{"compound": "Ca2SnO4", "space_group": "P-62m", "system": "temperature: 300", "method": "Boltzmann equation in PET-MAD, on a structure that the potential relaxed and DFT didn't", "directionally averaged lattice contribution to the thermal conductivity at room temperature (MLFF + BTE) [W/m-K]": 3.99, "largest principal value of the lattice thermal conductivity tensor at room temperature (machine learning interatomic potential, phonon BTE) [W/m-K]": 7.30, "smallest eigenvalue of κ_lat (ML potential, phonon BTE, T = 300 K) [W/m-K]": 2.33, "anisotropy factor κ_lat(max)/κ_lat(min) at room temperature from the BTE with MLIP force constants": 3.14, "average isotopically pure lattice thermal conductivity at room temperature (BTE, machine-learning potential) [W/m-K]": 4.02, "mean ratio of phonon linewidth to phonon frequency at room temperature from the Boltzmann equation with MLIP force constants [%]": 3.04}
{"compound": "ordered MgIn2Se1.5S2.5", "space_group": "R3m", "method": "r2SCAN+rVV10", "shear modulus [GPa]": 25, "Young's modulus [GPa]": 66}
{"compound": "MgCo2O4", "space_group": "Fd-3m", "method": "r2SCAN, Reuss's bound at 300 K", "r2SCAN Reuss-averaged bulk modulus at room temperature [GPa]": 207.9}
{"compound": "AgCuZn2Au2Si2Te8", "space_group": "P2", "method": "strained cells' stresses (r2SCAN)", "longitudinal elastic constant supplied to AMSET [GPa]": 82}
{"compound": "LuTiTaO6", "space_group": "P21/c", "system": "(031) surface", "method": "r2SCAN meta-GGA", "E_surf [J/m²]": 1.33}
{"compound": "Au5ZnSi", "space_group": "P4/mmm", "method": "r2SCAN meta-GGA", "mean atomic volume [Å³ per atom]": 17.1}
{"compound": "SrPd2Ge", "space_group": "R-3m", "method": "DFT (PBEsol)", "ω_log [meV]": 9.7, "intrinsic London penetration depth [nm]": 39, "ξ_clean [nm]": 988, "λ⟨ω²⟩ [meV²]": 73}
{"compound": "Ag3Sn2Si3P6", "space_group": "I-43m", "method": "r2SCAN meta-GGA", "r2SCAN-calculated ε_inf": 21.49}
{"compound": "MgS", "space_group": "F-43m", "method": "HSEsol", "formation energy from the elements [eV per atom]": -1.57, "observed": "MgS (Fm-3m): formation enthalpy = -1.79 eV/atom (298 K, thermochemical tables)"}
{"compound": "Fe2RuTe3Se3", "space_group": "Pmn2_1", "system": "gap: own, wavelength: 365, period: 100, width: 30, height: 150", "method": "Meep, on r2SCAN+rVV10", "extinction ratio of the wire grid at 365 nm [dB]": 49.6, "wire-grid transmission for the passed polarisation at 365 nm [%]": 60}
{"compound": "Cs2TlCdGaSe4", "space_group": "P212121", "system": "temperature: 300", "method": "r2SCAN meta-GGA", "highest principal lattice thermal conductivity (LTC) at room temperature from an r2SCAN phonon BTE calculation [W/m-K]": 0.34, "isotopically pure average lattice thermal conductivity at room temperature (r2SCAN, BTE) [W/m-K]": 0.24, "τ_4ph⁻¹/τ_tot⁻¹ for heat-carrying modes (r2SCAN-BTE, T = 300 K) [%]": 15.0, "phonon MFP at 50% of cumulative κL at room temperature from the Boltzmann transport equation with r2SCAN [nm]": 5.1, "a-axis lattice thermal conductivity at room temperature (r2SCAN, phonon BTE) [W/m-K]": 0.19, "b-axis lattice thermal conductivity at room temperature from the Boltzmann transport equation with r2SCAN [W/m-K]": 0.34}
{"compound": "ordered WAs2Te1.5Se0.5", "space_group": "Pm", "system": "carriers: holes", "method": "HSE06 with spin-orbit coupling where it matters, averaged at 300 K, over all directions", "direction-averaged hole mass from HSE06 [m_0]": 0.80}